Simulation summary

With r2SCAN+D3(BJ), we obtain for a sheet of monoclinic NbWSe4 in #12 (1 layer) a cleavage energy of 0.5 J/m2. With PBEsol+D3, we obtain for a sheet of TlGaSeTe in R3m (1 layer) a cleavage energy of 0.4 J/m2. With rev-vdW-DF2, we obtain for a sheet of rhombohedral B2CTe in #160 (1 layer) a formation energy of 0.8 eV/atom. Calculations on monoclinic ordered Zr0.25Ti0.75Si in #6 with PBE yield a lattice constant a of 5.099 Å, a lattice constant b of 3.688 Å and a lattice constant c of 6.671 Å. In the lab, SiO2 (P42/mnm) shows an optical gap of 8.75 eV (single crystal, 290 K, optical absorption threshold). Calculations on rutile-type SiO2 with PBEsol yield a computed band gap of 5.4 eV. Calculations on the rhombohedral ordered Sc0.5In0.5N(10-10) surface in #166 (5.6 Å film) with r2SCAN+D3(BJ) yield a surface energy of 3.0 J/m2. With PBEsol+U, we obtain for spherocobaltite (CoCO3) (remark: not the ground state) a largest spin moment on one atom of 2.722 μB. Calculations on the tetragonal Na2CdSnTe4(100) surface in #121 (12.3 Å film) with HSE06@PBE yield a computed band gap of 1.4 eV. Calculations on the rhombohedral AgCu(11-20) surface in #166 (9.6 Å film) with WC (remark: doubtful: it includes the strain energy of another functional's geometry) yield a surface energy of 1.4 J/m2. Experiment gives Ga4PAs3 (alloy, F-43m) a band gap of 1.72 eV (film, photoluminescence). With PBE, we obtain for Si substituting for Ga (site 2 of 4) in Ga4PAs3 in Cm (6.25% Si) a computed widest gap near the Fermi level of 0.363 eV and a computed gap between filled and empty levels of 0.000 eV. With PBE, we obtain for the tetragonal TaWMo(100) surface in #107 (6.4 Å film) a density of states within about 0.2 eV of the Fermi level of 0.794 states/eV per atom. Calculations on monoclinic ordered Hf0.5Ti0.5S2 in #7 with revPBE (remark: doubtful: it includes the strain energy of another functional's geometry) yield a formation energy of -1.3 eV/atom. Calculations on P substituting for O (site 3 of 4) in LaTaO4 in Cmc21 (1 in 16) with MACE-MPA-0 (machine-learned potential) yield a substitution energy of 7.0 eV. With r2SCAN+D3(BJ), we obtain for triclinic ordered Al0.25In0.75Se in #1 a density of 5.387 g/cm³, a mean distance to the nearest neighbour of 2.547 Å, a lattice constant a of 6.032 Å, a lattice constant b of 6.353 Å, a lattice constant c of 6.361 Å and a mean distance from In to its 4 nearest neighbours of 2.705 Å. Measurements on LiF (Fm-3m) find an electron affinity of 1 eV (nanostructure, 15 nm nanocrystalline film on Si(001), not epitaxial, (e). Calculations on the LiF(110) surface (7.2 Å film) with r²SCAN yield an electron affinity of 0.6 eV. Calculations on the hexagonal WAs(10-10) surface in #186 (7.9 Å film) with PBE yield a computed band gap of 0.0 eV. Calculations on the tetragonal Nb4CN2(100) surface in #119 (10.9 Å film) with PBE yield a work function of 3.1 eV. Experimentally, Ag (Fm-3m) has a bulk modulus of 104 GPa (single crystal, 300 K, ultrasonic pulse-echo). With PBEsol, we obtain for Ag in Fm-3m a bulk modulus of 119 GPa. Calculations on fluorine on the oxygen site (F_O) (site 3 of 4) in orthorhombic Re2MoO9 in #65 (11.1% F) with PBE (remark: doubtful) yield a density of states within about 0.4 eV of the Fermi level of 0.408 states/eV per atom. Calculations on a neutral tungsten vacancy defect (Vac_W) (next to 6 S) in trigonal W2Mo2S5Se3 in #156 (48-atom cell) with optB86b-vdW yield a largest spin moment on one atom of 0.015 μB. With PBE+D3(BJ), we obtain for the monoclinic ordered Sn0.5Si0.5O2(100) surface in #4 (4.6 Å film) an electron affinity of 5.2 eV. Calculations on rutile MoO2 with PBEsol (remark: doubtful) yield a density of states within about 0.2 eV of the Fermi level of 0.492 states/eV per atom and a spin polarisation near the Fermi level of 30.62 %. With PBEsol, we obtain for the (010) surface of AgGaSSe in Cc (4.1 Å film) an electron affinity of 3.8 eV. With PBEsol, we obtain for gallium on the aluminum site (Ga_Al) (next to 4 P) in trigonal Al3P2As in #156 (1 in 12) a lattice constant a of 3.917 Å, a lattice constant c of 9.589 Å, a mean distance from the doped site to its 4 nearest neighbours of 2.380 Å and a change in volume per atom of -0.116 %.